Computed values

| compound | space group | method | cell volume per atom [A^3/atom] | experiment |
|---|---|---|---|---|
| Ta3Ni20B6 | Fm-3m | DFT-r2SCAN | 10.0 | - |
| NbPdSn | P63/mmc | DFT-r2SCAN | 17.9 | - |
| C6H4BrClO | P21/c | r2SCAN+rVV10 | 12.6 | volume 13.05 Å³/atom (150 K, diffraction) |
| Rb3Zn2CoF9 | P-3m1 | r2SCAN+U | 13.9 | - |
| Ba2In3Al4Sn | P-4m2 | DFT-r2SCAN | 26.9 | - |
| NaLiTi2O4 | P1 | r2SCAN+U | 10.3 | - |
| Ag2InS3 | Fdd2 | DFT-r2SCAN | 23.9 | - |
| Ba6SrMg5 | Immm | DFT-r2SCAN | 44.5 | - |